Simulation summary

Zr3PtRh2Zn3 [P-62m, #189] by AM05 -> average volume per atom 16.5 Å³/atom
LuTeCl [P4/nmm, #129] by PBEsol+U -> average volume per atom 23.4 Å³/atom
CaPb2SnTe4 [P2/m] by HSE06 -> average volume per atom 33.6 Å³/atom
Cu3Sn [P63/mmc, #194], +2% biaxial strain in the (0001) plane by r2SCAN -> average volume per atom 14.4 Å³/atom; vs measured: unstrained Cu3Sn (Cmcm): volume 14.29 Å³/atom (293 K, diffraction)
WCo2B4 [Immm, #71] by PET-OMat-S (machine-learned potential) -> average volume per atom 8.3 Å³/atom
K2ZnSiS4 [I-4, #82] by PET-OMAD-S (machine-learned potential) -> average volume per atom 23.9 Å³/atom
chalcopyrite silver aluminium selenide by HSE06 -> average volume per atom 24.7 Å³/atom; vs measured: volume 23.83 Å³/atom (diffraction)
Ti4InGa [C2/m] by HSE06 -> average volume per atom 17.2 Å³/atom
HfZr2MoN4 [Pmmm] by SevenNet-0 (machine-learned potential) -> average volume per atom 11.6 Å³/atom
TaMoGe2Si2 [C2/m, #12] by r2SCAN+SOC -> average volume per atom 14.7 Å³/atom
D03 Mg3Y [Fm-3m] by r2SCAN -> average volume per atom 24.4 Å³/atom
Pt2Cu3Ag3 [Fmmm, #69] by PET-OMAD-S (machine-learned potential) -> average volume per atom 14.3 Å³/atom